[r2SCAN meta-GGA] InPd in P63/mmc (remark: without LO-TO splitting): highest-frequency Γ mode without LO–TO splitting = 188 cm^-1
[DFT-LDA] 1T-palladium diselenide (remark: without LO-TO splitting): highest-frequency Γ mode without LO–TO splitting = 230 cm^-1; vs measured: PdSe2 (orthorhombic puckered pentagonal layered, Pbca): highest zone-centre phonon = 271.5 cm⁻¹ (300 K, Raman)
[r2SCAN meta-GGA] orthorhombic Zn2Cd2CaTe5 in Imm2 (remark: without LO-TO splitting): highest-frequency Γ mode without LO–TO splitting = 238 cm^-1
[optB88-vdW] L10 PtV, uniaxial strain ∥ [001]: +1% (remark: without LO-TO splitting): highest-frequency Γ mode without LO–TO splitting = 216 cm^-1
[PET-OMat-S (machine-learned potential)] In3Al2P5 in I-4m2 (remark: without LO-TO splitting): highest-frequency Γ mode without LO–TO splitting = 418 cm^-1
[DFT (PBEsol)] cubic CrGe4 in Im-3m (remark: without LO-TO splitting): highest-frequency Γ mode without LO–TO splitting = 338 cm^-1
[WC] cubic Ni2LiSi in Fm-3m (remark: without LO-TO splitting): highest-frequency Γ mode without LO–TO splitting = 536 cm^-1
[PET-MAD-S 1.6 (machine-learned potential)] Pb3SnS2Se2 in Cmmm (remark: without LO-TO splitting): highest-frequency Γ mode without LO–TO splitting = 215 cm^-1
[DFT (PBEsol)] rhombohedral Cs2TeN2 in R-3m (remark: without LO-TO splitting): highest-frequency Γ mode without LO–TO splitting = 2230 cm^-1
[r2SCAN meta-GGA] BeZn3S4 in R3m, +2.4% uniaxial strain along [1-100], other dimensions held (remark: without LO-TO splitting): highest-frequency Γ mode without LO–TO splitting = 587 cm^-1
[MACE-MPA-0 (machine-learned potential)] monoclinic InAlSi2O7 in C2 (remark: without LO-TO splitting): highest-frequency Γ mode without LO–TO splitting = 1050 cm^-1
[MACE-MPA-0 (machine-learned potential)] Ba10LaEu in I4/mmm (remark: without LO-TO splitting): highest-frequency Γ mode without LO–TO splitting = 79 cm^-1
[DFT (PBEsol)] monoclinic CdCu2GeTe2Se2 in C2 (remark: without LO-TO splitting): highest-frequency Γ mode without LO–TO splitting = 244 cm^-1
[SevenNet-0 (machine-learned potential)] IrAsTe in Pmn21, +1% biaxial strain in the (100) plane (remark: without LO-TO splitting): highest-frequency Γ mode without LO–TO splitting = 209 cm^-1
[MACE-MPA-0 (machine-learned potential)] monoclinic In3Hg2CdSb3S3 in Cm (remark: without LO-TO splitting): highest-frequency Γ mode without LO–TO splitting = 263 cm^-1
[r2SCAN meta-GGA] monoclinic ZnCdMg2O4 in Cm, biaxially strained by -0.5% in the (001) plane (remark: without LO-TO splitting): highest-frequency Γ mode without LO–TO splitting = 576 cm^-1